First-principles data

Experimentally, unstrained ScAlO3 (Pnma) has a volume of 9.30 Å³/atom (293 K, diffraction). At the rigid-ion Morse (force field) level, scandium aluminate (R3c) (+1.6% (0001) biaxial strain) shows an atomic volume of 10 Å3/atom. At the r2SCAN level, hafnium disulfide (Pca2_1) shows a hole effective mass (harmonic mean over directions) of 0.392 m0. According to PBE, NiPtGe2 (Pmc2_1) (-2.4% (001) biaxial strain) has a DOS within ~0.2 eV of EF of 0.296 states/eV per atom, a total energy per atom referenced to zero strain of 8.504 meV per atom and a mean in-plane stress (negative in compression) of -3.786 GPa. According to PBE, Sn2PbSi (P3m1) (remark: without LO-TO splitting) has a highest phonon wavenumber at q = 0 (without LO–TO splitting) of 291 cm⁻¹. According to r2SCAN, VTiPb2O6 (P4/mmm) has a density ρ of 8.468 g/cm^3, an average distance from each atom to its closest neighbor of 2.110 angstrom, a lattice constant a of 3.895 angstrom, a c-axis lattice parameter of 7.874 angstrom and an average of the 12 shortest interatomic distances from the Pb site of 2.764 angstrom. At the MACE-MPA-0 (machine-learned potential) level, Zn2Be (Amm2) (+1% (100) biaxial strain) shows an atomic volume of 13 Å3/atom. According to PBEsol, Ti2SnCaO6 (Pmm2) has a density ρ of 4.514 g/cm^3, an average distance from each atom to its closest neighbor of 1.943 angstrom, a lattice constant a of 3.683 angstrom, a length of lattice vector b of 7.540 angstrom, a c-axis lattice parameter of 4.644 angstrom and an average of the 4 shortest interatomic distances from the Sn site of 2.270 angstrom. At the PET-OMAD-S (machine-learned potential) level, TaHfC2 (P-3m1) shows a B0 of 253 GPa. At the LDA level, MgCdZn4S6 (R3m) (+1% biaxial strain in the (11-20) plane, other dimensions held) shows a hole effective mass (harmonic mean over directions) of 0.539 m0, a total energy per atom referenced to zero strain of 1.880 meV per atom and a mean in-plane stress (negative in compression) of 1.717 GPa. According to PBE+U, Sr2FeNiO5 (Fmm2) has an atomic volume of 14 Å3/atom. At the PET-OMAD-S+D3(BJ) (machine-learned potential) level, In4Se3S (P3m1) shows an atomic volume of 27 Å3/atom. According to HSE06@PBE, AuNaClBr (R3m) has a computed band gap of 1.1 eV. Experiment gives MoBaP2O8 (C2/m) a volume of 14.06 Å³/atom (diffraction). According to PBEsol, yavapaiite-type MoBaP2O8 has an atomic volume of 14 Å3/atom. According to PBEsol, ZnK3Cl5 (I4/mcm) has an atomic volume of 27 Å3/atom. According to PBEsol, Sc3Ga2N5 (R-3m) has an atomic volume of 10 Å3/atom. At the MACE-MPA-0 (machine-learned potential) level, Co2AlNi (P-6m2) shows a stiffness matrix element C44 of 73.92 GPa, a polycrystalline Poisson's ratio ν (Hill average) of 0.302, a speed of sound (longitudinal, polycrystalline) of 6.212 km s⁻¹, a transverse elastic wave velocity in the polycrystal of 3.311 km s⁻¹ and a θD from elastic constants of 486.4 K. At the rVV10 level, SbBN2 (C2/m) shows a computed Eg (direct) of 0.799 eV. At the PBEsol level, Co4GeSi3 (R3) (+3% biaxial strain in the (0001) plane) shows an atomic volume of 11 Å3/atom. At the PBEsol level, cesium hexafluorobromate (R-3) (uniaxially strained by -1.5% along [0001]) shows a static dielectric constant ε0 of 7. In the lab, unstrained NiAl (B2, Pm-3m) shows a density of 5.9 g/cm³ (approximate). In the lab, unstrained NiAl (Pm-3m) shows a = 2.88 Å. At the PBE level, B2 NiAl (Pm-3m) (-1% uniaxial strain along [111]) shows a lattice constant a of 2.886 angstrom, a density ρ of 5.918 g/cm^3, an average distance from each atom to its closest neighbor of 2.479 angstrom, a minimum distance from Al to its nearest neighbors of 2.479 angstrom, a longest center-to-vertex distance in the Al coordination polyhedron of 2.506 angstrom and a mean lateral strain ε_lat of 0.198 %. According to SevenNet-0 (machine-learned potential), AgNi (P4/mmm) has an atomic volume of 14 Å3/atom. In the lab, unstrained MoSi2 (I4/mmm) shows a highest zone-centre phonon of 440 cm⁻¹ (Raman scattering). According to PET-MAD-S 1.6 (machine-learned potential), C11b molybdenum disilicide (uniaxially strained by +1.2% along [001]) (remark: without LO-TO splitting) has a highest phonon wavenumber at q = 0 (without LO–TO splitting) of 404 cm⁻¹. At the PET-MAD-S 1.6 (machine-learned potential) level, titanium dioxide-II (-2% (100) biaxial strain) shows a total energy per atom referenced to zero strain of 7.775 meV per atom and a mean in-plane stress (negative in compression) of -6.123 GPa. According to PBEsol, GeSiN2O (Cm) (-0.5% biaxial strain in the (001) plane) has a lattice constant a of 5.609 angstrom, a length of lattice vector b of 9.066 angstrom, a c-axis lattice parameter of 5.001 angstrom, a density ρ of 3.781 g/cm^3, an average distance from each atom to its closest neighbor of 1.709 angstrom and a minimum distance from Ge to its nearest neighbors of 1.762 angstrom. At the GFN1-xTB (tight binding) level, Al2GaAs3 (I-4m2) (remark: without LO-TO splitting) shows a highest phonon wavenumber at q = 0 (without LO–TO splitting) of 352 cm⁻¹. At the r2SCAN level, Al2Ga4N3P3 (Cm) (-1.5% (100) biaxial strain) shows a computed band gap of 0.2 eV. According to HSE06@PBE, ordered W0.5Mo0.5Te2 (P-3m1) has a computed Eg (direct) of 1.360 eV. Experimentally, unstrained PbTiO3 (tetragonal, P4mm) has a highest zone-centre phonon of 794 cm⁻¹ (single crystal, A1(LO3) mode, Raman). According to PBE, tetragonal PbTiO3 (P4mm) (-3% uniaxial strain along [100]) (remark: without LO-TO splitting) has a highest phonon wavenumber at q = 0 (without LO–TO splitting) of 756 cm⁻¹. At the PBEsol level, Al2GaIn3N6 (P3m1) (remark: doubtful: the gap is so narrow that the bands may be inverted) shows a hole effective mass (harmonic mean over directions) of 0.275 m0. In experiments on unstrained Mg2SiO4 (spinel, Fd-3m), the highest zone-centre phonon is 837 cm⁻¹ (powder, micro-Raman). According to rigid-ion Morse (force field), magnesium orthosilicate (P-3m1) (uniaxial [0001] strain of +2%, laterally clamped) (remark: without LO-TO splitting) has a highest phonon wavenumber at q = 0 (without LO–TO splitting) of 879 cm⁻¹. At the WC level, SnCuO2 (P4mm) (uniaxial [001] strain of +4.5%, laterally clamped) shows a DOS within ~0.2 eV of EF of 0.428 states/eV per atom and a ⟨vF⟩ of 3.266 10⁵ m/s. According to PBE, Na3Cl2I (P-3m1) (under biaxial strain of +2.4% in the (0001) plane, other dimensions fixed) has a static dielectric constant ε0 of 9.